Calculated properties

We ran DFT-PBE on CaPdH2 (P4/mmm) and found that its calculated bandgap is 0.00 eV. When ZnTe (F-43m) is calculated with DFT-HSE06, the calculated bandgap is 2.23 eV. As measured, it has a band gap of 2.3 eV (zincblende). When Mg₂MnPBr₃ (P3m1) is calculated with DFT-r2SCAN, the calculated bandgap is 0.92 eV. When TlFeCr₂O₈ (C2/m) is calculated with r2SCAN+U, the calculated bandgap is 2.24 eV. We ran r2SCAN+U on Cs₂MnCl₆ (Fm3̄m) and found that its calculated bandgap is 1.30 eV. We ran G0W0 with spin-orbit coupling on HfNCl (R3̄m) and found that its calculated bandgap is 3.51 eV. In the lab, it shows a band gap of 3.5 eV (β, indirect, approximate). When CaSi₂B₂O₈ (P2₁/c) is calculated with DFT-r2SCAN, the calculated bandgap is 6.55 eV. We ran DFT-r2SCAN on MgZrF₆ (Fm3̄m) and found that its calculated bandgap is 7.60 eV. When LiAu₂ (Pnma) is calculated with DFT-r2SCAN, the calculated bandgap is 0.00 eV. When Ca₃U₂Cl₁₂ (P3̄) is calculated with r2SCAN+rVV10, the calculated bandgap is 1.42 eV. We ran DFT-HSE06 on ErAgTe₂ (P3m1) (remark: 4f levels left out) and found that its calculated bandgap is 1.73 eV. When MnVO₄ (P2₁/m) is calculated with DFT-PBE, the calculated bandgap is 0.18 eV. We ran DFT-r2SCAN on LiIrSiO₄ (P4₁22) and found that its calculated bandgap is 2.59 eV. When NaYHf2O6 (Imm2) is calculated with DFT-r2SCAN, the calculated bandgap is 4.95 eV. When NaCdSb (Pnma) is calculated with HSEsol, the calculated bandgap is 0.63 eV. When Ca2H(BH4)3 (P1) is calculated with DFT-r2SCAN, the calculated bandgap is 4.54 eV. When Li2C2O4 (P-1) is calculated with DFT-HSE06, the calculated bandgap is 5.13 eV. We ran DFT-PBE on FeCoAs (Pnma) and found that its calculated bandgap is 0.00 eV. We ran DFT-HSE06 on NaSb (P21/c) and found that its calculated bandgap is 0.91 eV. In experiments on NaSb (P21/c), the band gap is 0.8 eV (monoclinic, approximate). We ran DFT-HSE06 on Cs2Pt3S4 (P63/mmc) and found that its calculated bandgap is 2.74 eV. When K₂NaInAs₂ (Ibam) is calculated with DFT-HSE06, the calculated bandgap is 1.42 eV. We ran r2SCAN+rVV10 on cubic antiperovskite Rb₃OBr and found that its calculated bandgap is 0.74 eV. When NaInPb (P4/nmm) is calculated with DFT-r2SCAN, the calculated bandgap is 0.00 eV. When RbAu₃Se₂ (P3̄m1) is calculated with DD-r2SCANH with spin-orbit coupling, the calculated bandgap is 2.46 eV. When YHfOsIr (P4mm) is calculated with DFT-PBE, the calculated bandgap is 0.00 eV. We ran GW (G₀W₀@r2SCAN) on RbYS₂ (R3̄m) and found that its calculated bandgap is 4.07 eV. As measured, RbYS2 (R-3m) has a band gap of 4.04 eV (doped, band edge in photoluminescence excitation). When PbSn3O8 (Cmmm) is calculated with DD-r2SCANH with spin-orbit coupling, the calculated bandgap is 2.79 eV. We ran DFT-r2SCAN on YbY₂O₄Cl (P4/mmm) and found that its calculated bandgap is 1.14 eV. We ran DFT-HSE06 on K₂ScInSe₄ (P2/m) and found that its calculated bandgap is 1.59 eV. When vesignieite BaCu₃V₂O₈(OH)₂ (C2/m) is calculated with DFT-r2SCAN, the calculated bandgap is 1.01 eV. We ran DFT-HSE06 on Hg₃TeS₂ (C2) and found that its calculated bandgap is 1.38 eV. When Fr2PtTe2 (Immm) is calculated with DFT-HSE06, the calculated bandgap is 1.60 eV.